{"compound": "TaNbIr8", "space_group": "Amm2", "method": "revTPSS", "theoretical band gap [eV]": 0.00}
{"compound": "CaMgCu2As2", "space_group": "R-3m", "method": "HSE06", "theoretical band gap [eV]": 0.32}
{"compound": "HfCuSi", "space_group": "Pnma", "method": "r2SCAN", "theoretical band gap [eV]": 0.00}
{"compound": "TlSr4Hf12TaO32", "space_group": "R-3", "method": "HSE06", "theoretical band gap [eV]": 5.21}
{"compound": "Sr4ZnO5", "space_group": "C2/m", "method": "r2SCAN", "theoretical band gap [eV]": 3.01}
{"compound": "WReC", "space_group": "P6_3mc", "method": "HSE06", "theoretical band gap [eV]": 0.00}
{"compound": "U4Co4GaAl", "space_group": "Pmmm", "method": "r2SCAN", "theoretical band gap [eV]": 0.00}
{"compound": "YScTe3", "space_group": "R-3", "method": "r2SCAN+rVV10", "theoretical band gap [eV]": 1.07}
{"compound": "CuCrS2", "space_group": "P63mc", "measured": "CuCrS2 (R3m): band gap 0.83 eV (nanostructure, UV-vis-NIR absorption)", "method": "HSE06", "theoretical band gap [eV]": 1.77}
{"compound": "Rb2YSbSe2S2", "space_group": "R-3m", "method": "G0W0 with spin-orbit coupling", "theoretical band gap [eV]": 1.63}
{"compound": "ZnWN2", "space_group": "P3m1", "method": "HSE06", "theoretical band gap [eV]": 0.51}
{"compound": "NbWS5", "space_group": "P-1", "method": "r2SCAN+rVV10", "theoretical band gap [eV]": 0.56}
{"compound": "Sb2O3", "space_group": "P21/m", "system": "no spin", "measured": "Sb2O3 (senarmontite, Fd-3m): band gap 4.2 eV", "method": "r2SCAN+rVV10", "theoretical band gap [eV]": 2.82}
{"compound": "Mn2SiO6", "space_group": "P42/mnm", "method": "HSE06", "theoretical band gap [eV]": 2.18}
{"compound": "Fe2SeS2", "space_group": "C2/m", "method": "r2SCAN+rVV10", "theoretical band gap [eV]": 0.00}
{"compound": "BaAg2SiS4", "space_group": "I-42m", "measured": "band gap 2.2 eV (tetragonal)", "method": "G0W0 with spin-orbit coupling", "theoretical band gap [eV]": 2.17}
{"compound": "Ba4Sb2S", "space_group": "I-42d", "method": "DD-RSH-CAM with spin-orbit coupling", "theoretical band gap [eV]": 1.41}
{"compound": "Cu2O(SO4)", "space_group": "C2/c", "method": "HSE06", "theoretical band gap [eV]": 3.62}
{"compound": "La2ZrO5", "space_group": "C2/m", "method": "r2SCAN", "theoretical band gap [eV]": 4.26}
{"compound": "NiSc2SbO6", "space_group": "P6_3/m", "method": "r2SCAN+U+rVV10", "theoretical band gap [eV]": 0.94}
{"compound": "Sr3MgGeP4", "space_group": "P-42m", "method": "r2SCAN", "theoretical band gap [eV]": 0.13}
{"compound": "InTa3N6", "space_group": "Cmcm", "method": "r2SCAN", "theoretical band gap [eV]": 0.92}
{"compound": "Y2O2(CN2) (yttrium oxide carbodiimide)", "space_group": "Fmmm", "method": "HSE06", "theoretical band gap [eV]": 3.67}
{"compound": "Ca4As2Te", "space_group": "I-42d", "method": "G0W0 with spin-orbit coupling", "theoretical band gap [eV]": 2.67}
{"compound": "FeRh3Al4", "space_group": "Im-3m", "method": "r2SCAN", "theoretical band gap [eV]": 0.00}
{"compound": "Li4NbO5", "space_group": "P-1", "method": "HSE06", "theoretical band gap [eV]": 2.39}
{"compound": "CuMgGe3N5", "space_group": "Cc", "method": "r2SCAN", "theoretical band gap [eV]": 0.83}
{"compound": "MgB12H9", "space_group": "Cm", "method": "HSE06", "theoretical band gap [eV]": 3.65}
{"compound": "Cs8VAs14O3F", "space_group": "P1", "method": "HSE06", "theoretical band gap [eV]": 2.09}
{"compound": "HfS2", "space_group": "P63/mmc", "measured": "HfS2 (P-3m1): band gap 1.9 eV", "method": "r2SCAN+rVV10", "theoretical band gap [eV]": 0.41}
{"compound": "Mn2Cu3Al", "space_group": "R-3m", "method": "r2SCAN", "theoretical band gap [eV]": 0.00}
{"compound": "BaZr(BO3)2", "space_group": "R-3", "method": "HSE06", "theoretical band gap [eV]": 6.06}